Formula & Symmetry & Method & Remark & Result & lab value \\
\hline
Sr2Ca4N3Cl3 & P-3m1 & r2SCAN meta-GGA & - & mass density 3.31 g/cc; signed distance to the hull of all other phases (positive above) 16 meV/atom; cohesive energy 4.28 eV/atom & - \\
CaPtSi & I4₁md & r2SCAN meta-GGA & - & mass density 7.02 g/cc; cohesive energy 5.19 eV/atom; D(EF) 0.404 per eV per atom & - \\
MgH2 & R3 & r2SCAN meta-GGA & - & mass density 1.33 g/cc; signed distance to the hull of all other phases (positive above) 55 meV/atom; cohesive energy 2.34 eV/atom & MgH2 (P42/mnm): density 1.45 g/cm³, cohesive energy 658.3 kJ/mol (298.15 K, atomisation enthalpy at 298 K) \\
Na₂AgBi & Cmcm & r2SCAN meta-GGA & - & total magnetic moment per atom 0.00 μ_B/atom & - \\
CsGaH₃ & C2/m & r2SCAN meta-GGA & - & formation energy from the elements -0.29 eV/atom & - \\
CsAgHfS₃ & Cmcm & r2SCAN+rVV10 & without LO-TO splitting & highest-frequency Γ mode without LO–TO splitting 327 cm^-1 & - \\
Na₅As₂H & Amm2 & r2SCAN meta-GGA & - & mass density 2.30 g/cc; signed distance to the hull of all other phases (positive above) 61 meV/atom; cohesive energy 2.12 eV/atom & - \\
LuSc₂Te₃ & P6₃/mmc & r2SCAN meta-GGA & - & mass density 6.86 g/cc; signed distance to the hull of all other phases (positive above) 38 meV/atom; cohesive energy 4.49 eV/atom; D(EF) 0.68 per eV per atom & - \\
NaHfZr₂N₄ & Cmmm & a learned potential, at 300 K with vibrations, on a structure that the potential relaxed and DFT didn't & - & finite-temperature volume V at 300 K (MLIP, vibrations included) 12.04 Å3/atom & - \\
ZrTc & Pm3̄m & DFT (PBEsol) & - & resistivity of a square wire of width 8 nm at 300 K 14.8 micro-ohm cm & - \\
RbMgSb & P4/nmm & HSE06 hybrid DFT & - & calculated band-gap energy 1.64 eV & - \\
Y4BCF & R-3m & DFT (PBEsol) & - & mass density 4.91 g/cc; D(EF) 0.45 per eV per atom & - \\
Th2N2Te & I4/mmm & a calculation of effective masses (r2SCAN on HSE06's structure, without spin-orbit coupling) & - & direction-averaged hole mass 0.50 m₀; electron density-of-states effective mass 0.80 m₀; effective electron mass mn* in the direction of lowest mass 0.72 m₀; heaviest principal electron mass 1.02 m₀; splitting between the lowest and next conduction bands at the conduction band minimum 0.91 eV; density of states effective mass of holes mdh 1.68 m₀ & - \\
ZrBr₂ & P6₃/mmc & r2SCAN+rVV10 & - & static εr 9.9 & - \\
KVWO₆ & P4₁ & r2SCAN meta-GGA & - & formation energy from the elements -2.44 eV/atom & - \\
Ag2PdCl6 & P-31m & r2SCAN, averaged at 300 K & - & direction-averaged hole mass 1.063 m₀ & - \\
NdYSbTe3 & Pmm2 & r2SCAN+rVV10 & - & transport spin polarization (negative if minority spins dominate) 0.0 %; vF (rms) 14.18 10⁵ m/s; minimum plasma energy ħω_p over all directions 0.56 eV; electron mean free path–resistivity product λρ_0 29.8 10⁻¹⁶ Ω m²; ρ × λ (best axis) 19.6 10⁻¹⁶ Ω m²; largest plasma energy ħω_p along any direction 6.00 eV & - \\
Li₃PS₄ & R3m & DD-RSH-CAM & - & calculated DD-RSH-CAM minimum direct gap minus fundamental gap 0.00 eV & - \\
SnS & Pnma & HSE06+D3 & - & formation energy from the elements -0.54 eV/atom & formation enthalpy -105 kJ/mol \\
CaSnAs & P4/nmm & DFT (PBEsol) & - & e-ph-limited resistivity at 300 K, minimised over current direction 19.95 micro-ohm cm; electrical resistivity anisotropy ratio (max/min) 4.68; resistivity due to phonon scattering at 77 K, calculated with Ziman's formula 5.43 micro-ohm cm; temperature coefficient of resistivity (TCR) due to electron-phonon scattering at 300 K 0.35 % per K; Drude relaxation time at 300 K 9.7 fs; unscreened plasma energy ħω_p calculated with the PBEsol functional 4.32 eV & - \\
Tl₂SnI₄ & Pbam & r2SCAN+rVV10 & - & pressure coefficient of the mean refractive index 80.98 10⁻³ per GPa; max. stress optical coefficient (SOC) 157.2 per TPa; maximum acousto-optical figure of merit n⁶p²/(ρv³) for longitudinal sound waves 516.6 10⁻¹⁵ s³/kg; maximum n⁷p²/(ρv) for Brillouin scattering 4700.6 10⁻⁹ m² s/kg & - \\
SbSeI & Pnma & r2SCAN+D4 & - & V/N 32.5 Å3/atom & volume 31.15 Å³/atom (diffraction) \\
BaGaSnH & P-3m1 & r2SCAN meta-GGA & - & calculated Kane energy at the minimum direct band gap 13.38 eV & - \\
Mg₃CuAl₃Si₂ & P6̄2m & PBEsol, fully quasi-harmonic & - & average linear CTE at 300 K from full quasi-harmonic PBEsol calculations 17.2 10⁻⁶/K & - \\